DFT results

compound  space group  case  method  result  expt.
trigonal trigermanium tetranitride  P31c  -1.2% uniaxial strain along [11-20]  DFT (r2SCAN)  lowest zone-center optical phonon frequency (negative if imaginary) 117.3 cm^-1; average high-frequency dielectric constant 4.767; directionally averaged long-wavelength refractive index 2.183  unstrained Ge3N4 (Fd-3m): refractive index = 2.4 (Brillouin scattering combined with laser ultrasonics)
trigonal Ta₂PtAl₃  P3m1  -  hybrid DFT (HSE06)  calculated band gap E_g 0.00 eV  -
trigonal Ga₃AlP₄  P3m1  -  DFT (r2SCAN)  formation energy per atom -0.57 eV atom⁻¹  -
monoclinic Mg₄Zn₂S₄TeSe  Cm  -  r2SCAN+D4  average electron effective mass 0.23 mₑ  -
tetragonal Nb₂NiSi₂  P4/mbm  -  DFT (r2SCAN)  density of electronic states g(E) within roughly 0.2 eV on either side of the Fermi level 0.562 states/eV per atom  -
trigonal GeSi₃  P3m1  at 8 GPa  hybrid DFT (HSE06)  calculated band gap E_g 0.80 eV  -
rhombohedral BaIr₂Co  R3m  -  WC  density of electronic states g(E) within roughly 0.2 eV on either side of the Fermi level 0.908 states/eV per atom; average electron speed at the Fermi level 2.740 10⁵ m/s; spin polarisation in the vicinity of the Fermi level -13.59 %; highest spin magnetic moment among all atomic sites 1.499 μ_B  -
hexagonal NaICl₂  P6₃/mmc  -  GAM  c44 -0.38 GPa  -
Mg3Y3AuSi2  P-62m  -  PET-OMat-S (machine-learned potential)  c44 62.66 GPa; Poisson's ratio from the Hill-averaged bulk and shear moduli 0.227; longitudinal sound velocity v_l (polycrystalline) 5.275 km s⁻¹; shear sound speed (polycrystalline) 3.137 km s⁻¹; Debye temperature derived from elastic moduli 370.2 K  -
trigonal YGaN₂  P3m1  on the lattice of YAlN2  PET-OMat-S (machine-learned potential)  c44 14.52 GPa; Poisson's ratio from the Hill-averaged bulk and shear moduli 0.411; longitudinal sound velocity v_l (polycrystalline) 5.618 km s⁻¹; shear sound speed (polycrystalline) 2.184 km s⁻¹; Debye temperature derived from elastic moduli 302.4 K  -
hexagonal MgSn₅  P6̄2m  -  TM  volume per atom 24.7 Å³ per atom  -
trigonal BaBeSbH  P3m1  -  DFT (r2SCAN)  calculated band gap E_g 1.65 eV  -